orthorhombic AlLiO₆Zr₂ (Pmm2); SevenNet-l3i5 (machine-learned potential); formation energy -2.76 eV per atom
rhombohedral Co₃Ge₂SSe (R3m), in the Co₃SeSn₂S lattice; GGA-PBEsol; density of states within about 0.2 eV of the Fermi level 0.730 states/eV per atom; spin polarisation near the Fermi level 18.51 %; largest spin moment on one atom 0.169 μB
tetragonal LaRhSn₃ (I4mm); optB88-vdW; volume 25.5 Å³ per atom
trigonal CaSSeZn (P3m1); GGA-PBEsol; hole mass (harmonic mean over directions) 0.477 m_e
triclinic GeSSe (P1); GGA-PBEsol; lattice constant a 6.110 Å; lattice constant b 6.200 Å; lattice constant c 8.073 Å; density 4.029 g/cm³; mean distance to the nearest neighbour 2.285 Å [experiment: GeSSe (β): density 3.6 g/cm³ (after shock compression)]
monoclinic Cu₂MoO₈V₃ (C2/m); PBE+U; formation energy -1.95 eV per atom
YSc4InN6 (Cm); r²SCAN; hole mass (harmonic mean over directions) 0.426 m_e
trigonal Al₂NP (P3m1); r²SCAN; elastic constant C44 58.60 GPa; Poisson's ratio (Hill average) 0.264; Vickers hardness (empirical estimate) 10.36 GPa; longitudinal speed of sound in a polycrystal 8.820 km/s; transverse speed of sound in a polycrystal 4.996 km/s; elastic Debye temperature 671.5 K
CaCu5 (P6/mmm); r²SCAN; density of states within about 0.2 eV of the Fermi level 0.408 states/eV per atom; shear modulus (Hill average) 44.99 GPa; Young's modulus (Hill average) 117.9 GPa; elastic constant C11 147.3 GPa; elastic constant C12 71.57 GPa; elastic constant C13 77.39 GPa
rhombohedral Bi₂PbSi (R3m); DFT-LDA; volume 27.7 Å³ per atom
L10 CoPt (P4/mmm), pressure: 4.5 GPa; GGA-PBE; net magnetic moment 1.09 μB per atom [experiment: CoPt (P4/mmm) at ambient pressure: net moment 1.2 μB/atom]
trigonal GeSi₄Sn (P3m1), -1.5% strain applied along the [11̄00] axis; GGA-PBE; energy relative to the unstrained cell 2.001 meV/atom; uniaxial stress, positive in tension -1.708 GPa